Formula & Space group & System & Functional & Cell volume per atom [Å3/atom] & experiment \\
\hline
SrPtAs2O5 & Cmc21 & - & r²SCAN & 15.9 & - \\
orthorhombic ZnAlMoS$_4$ & Imm2 & - & r²SCAN & 18.3 & - \\
tetragonal AgInS$_2$ & - & - & r²SCAN & 24.6 & volume 24.16 Å³/atom (diffraction) \\
monoclinic ordered Bi$_2$Te$_{0.5}$S$_{2.5}$ & P2$_1$/m & - & r2SCAN+rVV10 & 28.0 & - \\
Co4Ni4Pd & Cmcm & - & r²SCAN & 11.1 & - \\
triclinic ordered InTe$_{0.5}$S$_{2.5}$ & P$\bar{1}$ & - & r2SCAN+rVV10 & 26.3 & - \\
monoclinic CuZnV$_2$O$_6$ & C2 & - & r2SCAN+U & 12.1 & - \\
monoclinic Lu$_4$FeSbO$_{10}$ & P2$_1$/c & - & r2SCAN+U & 13.2 & - \\
monoclinic Ba$_3$Sn$_3$Bi$_4$ & P2$_1$/m & - & r²SCAN & 37.9 & - \\
orthorhombic Rh$_2$SiSe$_5$ & Pbam & - & r2SCAN+rVV10 & 20.9 & - \\
tetragonal CrNb$_2$O$_6$ & P4$_2$/mnm & - & r2SCAN+U & 11.2 & - \\
monoclinic Co$_3$AuO$_6$ & C2/m & - & r2SCAN+U & 9.8 & - \\
SrAs3 & C2/m & - & r²SCAN & 25.5 & - \\
trigonal Y$_7$Co$_5$Ni$_{12}$ & P$\bar{3}$m1 & - & GGA-PBEsol & 14.2 & - \\
alpha-SnS & - & NM calculation & r2SCAN+rVV10 & 24.5 & SnS (Pnma): volume 24.31 Å³/atom (diffraction) \\
triclinic Fe$_{16}$Al$_6$GeO$_{32}$ & P1 & - & r²SCAN & 10.3 & - \\